Simulation summary

We ran HSEsol on tetragonal ordered In₀.₇₅Al₀.₂₅P in I-42m, #121 and found that its calculated electronic band gap is 2.0 eV. Measurements on In0.75Al0.25P (alloy, P63mc) find a band gap of 2.05 eV (nanostructure, 300 K, cathodoluminescence). We ran r2SCAN on orthorhombic GaPdSm in Pnma, #62 (remark: 4f levels left out) and found that its calculated electronic band gap is 0.0 eV.